The neutral point defect V_O (4-fold site) in Ti4BaO6 (P4/mmm, tetragonal) (33 atoms per supercell) was studied in r2SCAN+D3(BJ)-ATM, where its DOS within ~0.4 eV of EF equals 0.510 states/eV per atom.

The point defect Ga_Al (4-fold site) in Al3ZnPd4La2 (C222, orthorhombic) (sublattice concentration 1/9) was studied in PBEsol, where its substitutional energy equals -0.05 eV.

Within r2SCAN, a neutral Mg vacancy in Mg2NiGa8 (P4/mmm) (33-atom cell, from the pure elements) is found to have a formation energy of 0.21 eV.

A (1 0 0) slab of Pt2FeTi (I4/mmm, tetragonal) (slab thickness = 5.8 Å) was studied in EAM (force field), where its surface energy per unit area equals 2.30 J/m².

Within BLYP, WCrO4 (Cmmm) (remark: not the ground state) is found to have a DOS within ~0.4 eV of EF of 0.272 states/eV per atom, a spin polarization near the Fermi level of -1.41 % and a largest local magnetic moment (spin contribution) of 2.774 Bohr magnetons.

Within PBEsol, the neutral point defect V_Ge (site 1 of 2) in FeMn2Ge3 (Cmmm, orthorhombic) (36 atoms per supercell) is found to have a DOS within ~0.4 eV of EF of 0.607 states/eV per atom, a spin polarization near the Fermi level of -16.28 % and a largest local magnetic moment (spin contribution) of 2.261 Bohr magnetons.

A slab cut parallel to the (010) plane of InPt5 (with a thickness of about 12 Å) was studied in r2SCAN, where its DOS within ~0.2 eV of EF equals 0.894 states/eV per atom.

A (1 0 0) slab of Al5Ni3Ru2 (Cmmm, orthorhombic) (slab thickness = 8.1 Å) was studied in r2SCAN, where its surface energy per unit area equals 2.19 J/m².

Within HSEsol+SOC, AgRbF2 (R-3m, rhombohedral) is found to have a calculated smallest valence-to-conduction band gap at the same k-point of 5.241 eV and a directionally averaged hole effective mass (harmonic mean) of 4.136 m_0.

Within HISS, a (0001) slab of In3Ti3Sc (P6_3/m, hexagonal) (slab thickness = 7.0 Å) is found to have a workfunction of 4.33 eV.

Within PBEsol+DMFT, the point defect Zn_Ge in L12 Fe3Ge (sublattice concentration 1/8) is found to have a largest long-lived d-shell local moment in the paramagnetic state of 1.580 Bohr magnetons and a largest equal-time local magnetic moment of any d shell of 2.211 Bohr magnetons.

Within PET-MAD-S 1.6 (machine-learned potential), the (10-10) surface of Au2Zn3 (P-3m1) (11.1 Å film) is found to have a surface energy per unit area of 1.15 J/m².

A neutral Te vacancy (next to 1 V and 2 Zr) in a sheet of Zr2VTe6 (27-atom cell) was studied in r2SCAN (remark: doubtful), where its total spin magnetic moment of the cell equals 5.706 Bohr magnetons.

Within LDA, a (11-20) slab of In5P3As2 (R-3m, rhombohedral) (slab thickness = 3.9 Å) is found to have a calculated band gap Eg of 0.00 eV. Measurements on In5P3As2 (alloy, F-43m) find a band gap of 0.93 eV (film, 4 K, photoluminescence).

L12 Ir3Ti was studied in PET-MAD-S 1.6 (machine-learned potential), where its atomic volume equals 14.3 A^3/atom. As measured, Ir3Ti (Pm-3m) has a volume of 14.36 Å³/atom (diffraction).

Within MS-B86bl, the point defect As_Ge (next to 1 Ge, 1 Si and 2 Sn) in Sn3Ge3Si4 (Cm, monoclinic) (sublattice concentration 1/9) is found to have a calculated largest energy gap near the Fermi level of 0.383 eV and a calculated HOMO-LUMO gap of 0.000 eV.

A (11-20) film of YNi2Ga (about 12 Å thick (on the ordered crystal's own axes)) was studied in HSE06, where its workfunction equals 4.06 eV.

Within r2SCAN, a (0 1 0) slab of SnZnAsSb (Cc, monoclinic) (slab thickness = 8.6 Å) is found to have an E_vac − E_VBM of 4.91 eV.

Within r2SCAN+D3(BJ)-ATM, the neutral point defect V_B in Al2InBP4 (R3m, rhombohedral) (relative to the pure elements, supercell of 32 atoms) is found to have a formation energy of 1.33 eV.

The neutral point defect V_Zn in ZnSnGe2O6 (R3, rhombohedral) (40 atoms per supercell) was studied in PBEsol, where its DOS within ~0.4 eV of EF equals 0.122 states/eV per atom.

SnMgSr (Pnma, orthorhombic) was studied in PBEsol, where its atomic volume equals 28.7 A^3/atom. Experiment gives it a volume of 29.35 Å³/atom (diffraction).

AuPdCa2 (Cmmm, orthorhombic) was studied in PBEsol, where its DOS within ~0.4 eV of EF equals 0.452 states/eV per atom, its isotropic shear modulus μ (Hill approximation) equals 26.33 GPa, its isotropic Young's modulus in the Voigt–Reuss–Hill (VRH) scheme equals 68.77 GPa, its νH equals 0.306, its longitudinal sound velocity vl (polycrystalline) equals 3.594 km/s and its vt (polycrystal) equals 1.900 km/s.

Within HSE06, a (0 0 1) slab of Ag2Pd5 (C2/c, monoclinic) (slab thickness = 3.6 Å) (remark: doubtful: it includes the strain energy of another functional's geometry) is found to have a surface energy per unit area of 1.34 J/m².

The (101) surface of MgHf2Ir3 (P4/mmm) (15.0 Å film) was studied in LDA, where its workfunction equals 3.99 eV.